Calculated properties

rSCAN predicts that intermetallic Ru5CuAl6 (space group Cmmm) has a calculated band gap of 0.00 eV.

DFT-PBEsol predicts that intermetallic Ti3CuAl2 (space group P2/m) has a calculated band gap of 0.00 eV.

optB88-vdW predicts that the tantalum tungsten chromium carbide TaWCrC (space group P-3m1) (+1.2% uniaxial strain along [0001]) has a calculated band gap of 0.00 eV.

DFT-PBE gives CdSbInS4 (space group I-4) a calculated band gap of 0.89 eV.

optB88-vdW gives AgCuAu2Na12O8 (space group Amm2) a calculated band gap of 1.49 eV.

DFT (LDA) gives ZrSSe (space group P3m1) a calculated band gap of 0.36 eV. Measurements on ZrSSe (alloy, P-3m1) find a band gap of 1.32 eV (optical absorption).

PBE+D3(BJ) gives InLiPI (space group R3m) a calculated band gap of 0.71 eV.

DFT-r2SCAN gives the indium aluminum nitride InAlN2 (space group R-3m) a calculated band gap of 2.49 eV. Experimentally, Al0.5In0.5N (alloy, wurtzite, P63mc) has an optical gap of 2.56 eV (film, sputtered on sapphire, degenerate n-type 10^20-10^21 cm-3, Burstein-Moss shifted).

GLLB-SC gives ZnCdSi2S6 (space group R3) (+3.38% shear strain between [11-20] and [1-100]) a calculated band gap of 2.70 eV.

DFT-HSE06 predicts that Sb3AsSe3 (space group R3m) has a calculated band gap of 1.28 eV.

DFT (LDA) predicts that orthorhombic MgGeN2 (space group Pna21) (-1% biaxial strain in the (001) plane) has a calculated band gap of 3.11 eV. Measurements on MgGeN2 (Pna21) find a band gap of 4.28 eV (film, optical transmittance).

DFT-HSE06 gives SnHf2GeO8 (space group Cmm2) a calculated band gap of 4.29 eV.

DFT-PBEsol gives Bi2TiAlO6 (space group Fm-3m) (at 3 GPa) a calculated band gap of 0.00 eV.

DFT (LDA) predicts that the gallium scandium nitride GaScN2 (space group P-4m2) (on the lattice of GaAlN2) has a calculated band gap of 2.61 eV.

DFT-r2SCAN gives Hg6S2SeTe3 (space group Cm) a calculated band gap of 0.00 eV.

PBE0 predicts that the thallium bismuth fluoride Tl3BiF6 (space group Fm-3m) has a calculated band gap of 3.45 eV.

LAK predicts that CoNi3GeSi3 (space group Pm) has a calculated band gap of 0.00 eV.

DFT-r2SCAN gives the titanium tantalum niobium nitride Ti2TaNbN4 (space group P2/m) (at 12 GPa) a calculated band gap of 0.00 eV.

vdW-DF gives In2GaAlP4 (space group Cm) a calculated band gap of 1.39 eV. Experimentally, Al0.25Ga0.25In0.5P (alloy, F-43m) has a band gap of 2.25 eV (disordered alloy, at direct-indirect crossover composition).

DFT-HSE06 gives intermetallic Li2MgPb (space group P63/mmc) (+1.2% biaxial strain in the (10-10) plane) a calculated band gap of 0.00 eV.

DFT-PBEsol gives the scandium aluminum gallium antimonide Sc2AlGaSb4 (space group P3m1) a calculated band gap of 0.54 eV.

HSEsol predicts that hexagonal GaN has a calculated band gap of 2.88 eV. Experiment gives it a band gap of 3.4 eV (wurtzite, at Γ).

GW (G0W0 from PBE) gives wurtzite AlN (space group P63mc) (+3.6% biaxial strain in the (0001) plane, other dimensions held) a calculated band gap of 4.94 eV. As measured, unstrained AlN (adamantine, P63mc) has a band gap of 6.2 eV (300 K).

HSE06@PBE predicts that the silver lithium niobium oxide AgLiNb2O6 (space group R3) has a calculated band gap of 4.28 eV.